Computed values

When monoclinic Pb5S4Se (space group C2/m, #12) (+3% (001) biaxial strain) is calculated with GGA-PBE, the strain energy E_s is 14.18 meV/atom and the average in-plane stress (tensile positive) is 2.713 GPa.
We ran revPBE on BaIn4Si3 (space group P4/mmm) (+0.8% uniaxial strain along [100]) and found that its computed VBM–CBM gap is 0.0 eV.
When trigonal Ge2Au2Te5 (space group P-3m1, #164) is calculated with r2SCAN+rVV10 (remark: doubtful: it includes the strain energy of another functional's geometry), the formation energy per atom is 0.0 eV atom⁻¹.
We ran r²SCAN on rhombohedral BaCaTi2O6 (space group R3m, #160) and found that its formation energy per atom is -3.4 eV atom⁻¹.
We ran GGA-PBE on half-Heusler NiMnSb (space group F-43m) (+1.2% uniaxial strain along [001]) and found that its computed VBM–CBM gap is 0.0 eV. In experiments on unstrained NiMnSb (C1_b half-Heusler, F-43m), the band gap is 0 eV (metallic, no gap).
We ran GW (G₀W₀@LDA) on trigonal CaBe2CS (space group P3m1, #156) (+3.6% (0001) biaxial strain) and found that its computed minimum direct band gap is 3.555 eV.
When orthorhombic PZO (space group Amm2, #38) (+3% (100) biaxial strain) is calculated with GGA-PBEsol, the softest optical mode frequency at q = 0 (negative if unstable) is -55.13 cm⁻¹.
We ran GGA-PBEsol on tetragonal Cd7Si (space group P4/mmm, #123) (+1% strain applied along the [001] axis) (remark: doubtful: the k-mesh, or the interpolation on it, may be too coarse) and found that its unit-cell parameter a is 4.312 Å, its c lattice constant is 8.847 Å, its mean nearest-neighbor separation is 3.049 Å, its minimum first-shell distance around Si is 3.049 Å and its largest Si–ligand distance in the first coordination shell is 3.062 Å.
When orthorhombic SnGeSi2O8 (space group Cmm2, #35) (-3% (001) biaxial strain) is calculated with optB86b-vdW, the hole conductivity effective mass (directional harmonic mean) is 1.312 mₑ.
When rock-salt NaBr (space group Fm-3m) is calculated with GGA-PBEsol, the density is 3.291 g/cc, the mean nearest-neighbor separation is 2.961 Å, the unit-cell parameter a is 5.922 Å and the ⟨d⟩ from the Na site to its 6 NNs is 2.961 Å. Experiment gives NaBr (Fm-3m) a density of 3.21 g/cm³ (NaCl type) and a = 5.94 Å (NaCl structure, x-ray diffraction).
We ran PET-OMAD-S (machine-learned potential) on SnSi2Ge3 (space group P3m1) (+0.8% uniaxial strain along [1-100]) and found that its average volume per atom is 24 Å3/atom.
We ran GGA-PBE on trigonal Mo2S3Se (space group P3m1, #156) (ε = -3% along [0001], all other strain components zero) and found that its computed minimum direct band gap is 1.303 eV.
When Pd6GeSi5 (space group P4mm) is calculated with r²SCAN, the electronic density of states near the Fermi level (within about 0.4 eV) is 0.229 states/eV per atom.
We ran PET-OMat-S (machine-learned potential) on HfZrV2Si4 (space group Pm) and found that its Voigt–Reuss–Hill shear modulus is 95.02 GPa and its VRH Young's modulus is 236.8 GPa.
We ran MACE-MPA-0 (machine-learned potential) on rhombohedral BiRuO3 (space group R3c, #161) (-3% (0001) biaxial strain) (remark: doubtful: it relaxed to a cell whose proportions differ from the given one's by over 8%) and found that its strain energy E_s is 15.04 meV/atom and its average in-plane stress (tensile positive) is -5.892 GPa.
We ran GGA-PBEsol on tetragonal Ba2HgCuO4 (space group P4/mmm, #123) (+2.4% (100) biaxial strain) and found that its electronic density of states near the Fermi level (within about 0.2 eV) is 0.091 states/eV per atom and its average in-plane stress (tensile positive) is 2.957 GPa.
We ran GGA-PBEsol on Mn3SnC (space group Pm-3m) (+2% biaxial strain in the (001) plane, other dimensions held) and found that its net magnetic moment μ is 0.7 μB/atom. When unstrained Mn3SnC (cubic antiperovskite, Pm-3m) is measured, the saturation moment per atom is 0.234 μB (powder, 5 K, SQUID magnetization).
When β-chromium(III) phosphate (-1.5% (001) biaxial strain) is calculated with PBE0 (remark: not the ground state), the computed VBM–CBM gap is 4.4 eV.
When trigonal MgZnO2 (space group P3m1, #156) (-0.5% (0001) biaxial strain) is calculated with GGA-PBE, the unit-cell parameter a is 3.281 Å, the c lattice constant is 10.49 Å, the density is 4.133 g/cc, the mean nearest-neighbor separation is 1.992 Å, the minimum first-shell distance around Zn is 1.998 Å and the largest Zn–ligand distance in the first coordination shell is 2.017 Å.
We ran GGA-PBE on B2AsSb (space group P3m1) (-0.8% biaxial strain in the (0001) plane) and found that its out-of-plane strain normal to (0001) is 0.132 %.
When monoclinic Rb2CaHfSe4 (space group C2/m, #12) (+1.2% strain applied along the [100] axis) is calculated with PET-MAD-S 1.6 (machine-learned potential), the average volume per atom is 29 Å3/atom.
We ran MACE-MPA-0 (machine-learned potential) on tetragonal Fe2Ni (space group I4/mmm, #139) (initial symmetry I4/mmm) and found that its average volume per atom is 12 Å3/atom.
When an atomically thin sheet of TaWSe4 is calculated with GGA-PBE, the electronic density of states near the Fermi level (within about 0.2 eV) is 0.554 states/eV per atom.
When cubic cadmium sulphate (space group F-43m, #216) (at 1.5 GPa) is calculated with DFT-LDA, the average volume per atom is 23 Å3/atom. In the lab, CdSO4 (Pmn21) at ambient pressure shows a volume of 12.12 Å³/atom (diffraction).